Within PBE+D3(BJ), WMoS$_2$Se$_2$ [P3m1] is found to have a unit-cell parameter a of 3.212 Å, a cell parameter along the c axis of 24.83 Å, a ρ of 7.511 g/cc, an average nearest-neighbor distance ⟨d$_{NN}$⟩ of 2.458 Å, a shortest W–X distance (X in the first shell) of 2.412 Å and a largest W–ligand distance in the first coordination shell of 2.530 Å.

trigonal kalsilite (KAlSiO$_4$) (under biaxial strain of -1% in the (0001) plane) was studied in PBEsol, where its average high-frequency dielectric constant equals 2.497, its isotropically averaged refractive index n(λ → ∞) equals 1.580 and its birefringence n$_∥$ − n$_⊥$ relative to the optic axis equals 0.000. Measurements on unstrained KAlSiO4 (kalsilite, P63) find a refractive index of 1.542 (at 589 nm) and a size of the birefringence of 0.005 (at 589 nm).

Within GW (G0W0@PBE), half-Heusler TaFeSb is found to have a calculated E$_g$ (direct) of 1.095 eV.

Within r2SCAN, Cu$_3$GaN [Pm$\bar{3}$m] is found to have a density of states N(E) averaged over approximately E$_F$ ± 0.2 eV of 0.363 states/eV per atom.

Fe$_3$Rh [Fm$\bar{3}$m] (at the lattice parameters of Fe$_3$Al) was studied in PBEsol, where its lowest zone-centre optic mode frequency (negative when imaginary) equals 251.5 cm-1.

Within PBE, lutetium tantalate [P$\bar{4}$m2] is found to have a unit-cell parameter a of 3.575 Å, a cell parameter along the c axis of 5.398 Å, a ρ of 10.11 g/cc, an average nearest-neighbor distance ⟨d$_{NN}$⟩ of 2.085 Å and a min. NN distance for Ta of 2.016 Å. In the lab, LuTaO4 (phase not stated) shows a density of 9.75 g/cm³.

MgZn$_2$O$_3$ [P3m1] (P3m1-ordered, unlike-pair fraction 17%) was studied in rigid-ion Morse (force field), where its average volume per atom equals 11.8 Å³ per atom.

Within PET-MAD-S 1.6 (machine-learned potential), Zr$_3$GeO$_8$ [I$\bar{4}$2m] (+2% strain applied along the [110] axis) is found to have an average volume per atom of 11.1 Å³ per atom. As measured, unstrained Zr3GeO8 (I-42m) has a volume of 10.91 Å³/atom (diffraction).

CdBe$_3$SSe$_3$ [R3m] was studied in LDA, where its static ε$_r$ equals 8.8.

Within PW91, NbN [Fm-3m] is found to have an average volume per atom of 10.8 Å³ per atom. Experiment gives NbN (Fm-3m) a volume of 10.57 Å³/atom (diffraction).

Within r2SCAN, BiVSe4 [Cmcm] is found to have an electron band mass of 0.63 m₀.

AlNbSe2Te2 [No. 187] was studied in rev-vdW-DF2, where its average volume per atom equals 23.9 Å³ per atom.